First-principles data

CrNi6Ga (P4/mmm) by r2SCAN -> mass per unit volume 8.97 g/cm3, energy relative to the most stable decomposition products 9 meV/atom, cohesive energy of the solid 4.41 eV per atom, DOS at the Fermi level 0.91 per eV per atom
trigonal Bi2 La1 Mg2 (P3̄m1, No. 164) by r2SCAN, for the best-conducting or the mean polarisation (remark: above a zero of ε1 at 1.16 eV that is too damped to count) -> lowest plasmon energy for the electric field along the most conductive direction or averaged over directions 11.82 eV
trigonal Mn3 Nb6 O11 (P3̄m1, No. 164) by r2SCAN+U -> mean atomic volume 12.3 Å³/atom
monoclinic double perovskite Sr₂InNbO₆ by r2SCAN -> LTC in the direction of easiest heat flow at 300 K from the phonon Boltzmann equation at the r2SCAN level 3.79 W/mK
kesterite AgCuZnSnSe₄ by r2SCAN -> mass per unit volume 5.65 g/cm3, energy relative to the most stable decomposition products 13 meV/atom, cohesive energy of the solid 3.14 eV per atom
LaYIn6 (P4/mmm), (113) surface by r2SCAN -> specific surface energy 0.79 J m-2
cubic Ti1 W7 (Im3̄m, No. 229) by r2SCAN -> net spin moment 0.00 Bohr magnetons per atom
hexagonal N6 W5 (P6₃/mcm, No. 193) by r2SCAN+rVV10 (remark: without scattering by electrons; metallic, and in good metals electrons carry most of the heat; the lattice part leaves out scattering by electrons, so may be too high) -> lattice thermal conductivity along the a axis at 300 K from the Boltzmann transport equation with r2SCAN 62.01 W/mK, b-axis κl at T = 300 K obtained by solving the BTE with the r²SCAN functional 62.01 W/mK, κL along c at 300 K (r2SCAN-BTE) 46.93 W/mK, average lattice thermal conductivity κL at 300 K without isotope scattering (Boltzmann transport equation, r2SCAN) 72.67 W/mK, LTC in the direction of easiest heat flow at 300 K from the phonon Boltzmann equation at the r2SCAN level 62.01 W/mK
rhombohedral Ag1 Bi1 Te2 (R3̄m, No. 166) by r2SCAN+rVV10 -> mean atomic volume 29.0 Å³/atom; vs lab value: Ag1 Bi1 Te2 (P-3m1): volume = 29.89 Å³/atom (diffraction)
tetragonal Cu4 Ga1 Ho2 Si3 (P4mm, No. 99) by phonons alone in r2SCAN, at 300 K -> conduction-electron mean free path at 300 K calculated with r2SCAN plus any correction for spin-orbit interaction 14.5 nm, intrinsic (phonon-limited) resistivity ρe-ph at T = 300 K (r²SCAN plus SOC correction, if any) 11.11 μΩ·cm
orthorhombic Hf6 N1 Zr3 (100) (Cmc2₁, No. 36) by r2SCAN -> specific surface energy 1.88 J m-2
tetragonal Ge1 O1 Sc1 (100) (P4/nmm, No. 129) by r2SCAN -> work function φ 3.78 eV
Ba3Ga4O9 (P-1) by r2SCAN+rVV10 -> rigidity modulus 26 GPa, Young modulus 71 GPa
Ga2AlN3 (Cmc21) by r2SCAN+D4 -> formation energy -1.03 eV per atom
monoclinic Cd1 Ni1 O7 P2 (C2, No. 5) by r2SCAN+U -> largest local moment 1.76 μB, μ0M 0.00 T, energetic preference for ferromagnetism over the lowest-lying alternative ordering -3 meV per magnetic atom
orthorhombic Ba1 Cu1 La1 Te3 (Pnma, No. 62) by r2SCAN+rVV10 -> net spin moment 0.00 Bohr magnetons per atom
rhombohedral Ca1 O2 V1 (101̄4) (R3̄m, No. 166) by r2SCAN+U -> ionization potential (IP) 1.93 eV
tetragonal Dy1 O4 Pa1 (I4₁/amd, No. 141), temperature: 300 by Boltzmann equation in r2SCAN -> lattice thermal conductivity (κxx + κyy + κzz)/3 at 300 K (r2SCAN, BTE) 9.93 W/mK, smallest eigenvalue of the κL tensor at 300 K (r2SCAN-BTE) 9.86 W/mK, max-to-min anisotropy ratio of the phonon thermal conductivity at 300 K from r²SCAN BTE calculations 1.02, mean phonon Γ/ω (r2SCAN, 300 K) 2.5 %, relative coherence contribution to the lattice thermal conductivity at 300 K (BTE, r2SCAN) 8.00 %
monoclinic Al2 Be1 N4 Si1 (230) (Pc, No. 7) by r2SCAN+rVV10 (remark: may be polar) -> specific surface energy 2.57 J m-2
monoclinic K2 S6 Sb3 (C2/m, No. 12) by r2SCAN+rVV10 -> calculated energy gap 0.00 eV
monoclinic Bi1 Nd1 O6 Sr2 (P2₁/c, No. 14) by HSE06 (remark: 4f levels left out) -> calculated Eg (direct) 3.87 eV
wurtzite-derived Zn₂PN₃ by r2SCAN -> calculated Kane parameter Ep for the transition across the lowest direct bandgap 2.28 eV
orthorhombic ordered CdSe₀.₇₅S₀.₂₅ (Pmn2₁, No. 31), temperature: 300 by PBEsol -> lattice thermal conductivity along the most conductive direction at 300 K from the Boltzmann transport equation with PBEsol 6.84 W/mK, average lattice thermal conductivity of the isotopically pure crystal at 300 K (BTE, PBEsol) 6.31 W/mK, 4ph share of the total scattering rate of heat-carrying phonons in a PBEsol phonon BTE calculation at 300 K 42.0 %, phonon mean free path at 50% cumulative lattice thermal conductivity at 300 K (BTE, PBEsol) 251.7 nm, phonon thermal conductivity in the a direction at 300 K from the BTE with PBEsol force constants 5.67 W/mK, BTE-calculated LTC parallel to the b axis at 300 K using the PBEsol functional 6.12 W/mK
B2 RuAl (Pm3̄m, No. 221) by r2SCAN -> rms electron velocity at the Fermi level 6.50 10⁵ m/s, plasma energy along the a direction 8.03 eV, ωp,b 8.03 eV, plasma energy along the c direction 8.03 eV